First-principles data

PBEsol predicts that the (010) surface of HfSiO4 (hafnium silicate) [#65] (9.8 Å thin film) has a surface energy per unit area of 1.50 J m-2.

r2SCAN predicts that an Al2InP3(11-20) slab [#156] (8.0 Å thin film) has an electron affinity of 4.07 eV.

PBEsol predicts that an IrMn3(10-10) slab [#194] (13.4 Å thin film) (remark: doubtful) has a WF of 4.96 eV.

PBE gives a MoSi4W(010) slab [#65] (3.9 Å thin film) an average nearest-neighbour interatomic distance of 2.510 Å, a z_max − z_min of the slab's atomic positions of 2.469 Å and a minimum distance between any two atoms of 2.469 Å.

vdW-DF-cx predicts that Co3NiH4 [Pm-3m] (remark: doubtful: it includes the strain energy of another functional's geometry) has a formation energy from the elements of -0.04 eV atom⁻¹.

vdW-DF-cx gives ZnTe (zinc telluride) a longitudinal sound speed in the polycrystalline material of 3.734 km/s, a S-wave velocity of the polycrystalline material of 1.942 km/s and a Debye temperature from elastic constants of 210.1 K. In experiments on it, the longitudinal speed of sound is 3.8 km/s (298 K) and the Debye temperature is 223 K (zincblende, from elastic constants, low-temperature limit).

LDA predicts that Se (selenium) [#152] has a V/N of 22.8 Å³ per atom. When Se (P3121) is measured, the volume is 26.10 Å³/atom (diffraction).

LDA predicts that Bi3SbSe3Te3 [#8] (remark: doubtful: the gap is so narrow that the bands may be crossed or inverted) has a theoretical minimum direct band gap of 0.139 eV.

PBEsol predicts that AlAs2In2P [#6] has an average distance from In to its 4 nearest neighbors of 2.586 Å.

PET-OMAD-S+D3(BJ) (machine-learned potential) predicts that a sheet of WSSe [Imm2] (2 layers) has a cleavage energy of 0.93 J m-2.

PBE0@PBE predicts that a 2D slab of SSb2Te2 [#160] (2-layer) has a theoretical minimum direct band gap of 1.149 eV.

r2SCAN predicts that a sulfur atom occupying an arsenic lattice site (SAs) (site 1 of 4) in Al5As4Sb [#8] (substituted fraction x = 1/12) (remark: doubtful) has a cell spin magnetic moment of 0.046 Bohr magnetons and a largest local spin magnetic moment μ_spin of 0.001 Bohr magnetons.

PET-MAD-S 1.6 (machine-learned potential) predicts that an orthorhombic copper diselenide(010) slab (12.5 Å thin film) has a surface energy per unit area of 0.25 J m-2.

PBEsol predicts that a neutral Ir vacancy in HfIr3 [Pm-3m] (32-atom cell) has a density of states within about 0.4 eV of the Fermi energy of 0.783 states/eV per atom.

PBEsol gives YSb (yttrium antimonide) [#71] a density of states within about 0.4 eV of the Fermi energy of 0.172 states/eV per atom, a direction-averaged Drude plasma frequency of 2.770 eV and a bulk resistivity × MFP, directional mean of 47.74 10⁻¹⁶ Ω m².

LAK gives a neutral O interstitial in BaB6 [R-3m] (under +3% of biaxial strain in the (111) plane, 28-atom cell, Ba-rich) (remark: doubtful: it includes the strain energy of another functional's geometry) a ΔEf of -1.81 eV.

PBE predicts that NiPtV [#44] has a cell length a of 2.687 Å, a cell length b of 3.660 Å, a lattice parameter c of 8.020 Å, a mass density of 12.83 g/cm3, an average nearest-neighbour interatomic distance of 2.607 Å and a minimum distance between any two atoms of 2.596 Å.

revPBE predicts that the (110) surface of γ-CuBr [F-43m] (12.1 Å film) (remark: doubtful: it includes the strain energy of another functional's geometry) has a surface energy per unit area of -0.34 J m-2.

PBE gives a Ge2NiRu(110) slab [#123] (4.3 Å thin film) a surface energy per unit area of 0.93 J m-2.

r²SCAN+rVV10 predicts that a boron atom occupying a carbon lattice site (BC) in natrite (sodium carbonate) (substituted fraction x = 1/8) (remark: doubtful: it includes the strain energy of another functional's geometry) has a substitutional energy of -0.61 eV.

PBEsol predicts that the (11-20) surface of LaAgO2 [R-3m] (5.7 Å film) has an ionisation energy of 3.86 eV.

PBEsol predicts that a FeMnPdSi(110) slab [#216] (8.2 Å thin film) has a theoretical band gap of 0.00 eV.

PBE0@PBE gives the (11-20) surface of MgZnSe2 [P3m1] (6.2 Å film) a theoretical band gap of 4.18 eV.

r2SCAN gives GeSiSn [#8] (remark: doubtful: the k-points may have missed a band edge, or a crossing of bands) a theoretical band gap of 0.34 eV.

r2SCAN predicts that karrooite (magnesium dititanate) [#63] has a formation energy from the elements of -3.32 eV atom⁻¹. Measurements on MgTi2O5 (Cmcm) find a formation enthalpy of -2509 kJ/mol (298 K, NIST-JANAF thermochemical tables).

PBE+D3(BJ) predicts that Hf3S4Se2 [Cm] has an avg. interlayer spacing of 5.875 Å.

PBE predicts that a neutral missing ruthenium atom (VRu) in N2RuW [#156] (36-atom supercell, elemental reference states) has a ΔEf of 1.21 eV.

PW91 gives a Cd3Se2Te2Zn(010) slab [#8] (11.1 Å thin film) an ionisation energy of 5.46 eV.

PBE gives a 2D slab of Hf2S6Zr an electron affinity of 5.18 eV.

PBEsol gives a fluorine atom occupying an oxygen lattice site (FO) (site 2 of 3) in MgO6Zn5 [#157] (substituted fraction x = 1/18) a cell length a of 5.634 Å, a lattice parameter c of 5.242 Å, a ⟨dNN⟩ (dopant site, 4-fold coordination) of 2.173 Å and an atomic volume change ΔΩ/Ω0 of 1.772 %.

PBE predicts that the (11-20) surface of KSbO3 (potassium metaantimonate) [#148] (8.1 Å thin film) (remark: doubtful: it includes the strain energy of another functional's geometry) has a surface energy per unit area of 0.59 J m-2.

r²SCAN+D3(BJ) predicts that a 2D slab of 2H-tungsten disulfide [#194] (3-layer) has an electron affinity of 3.96 eV. Experiment gives WS2 (R3m) an electron affinity of 3.62 eV (film, 1 layer, inverse photoemission with UPS).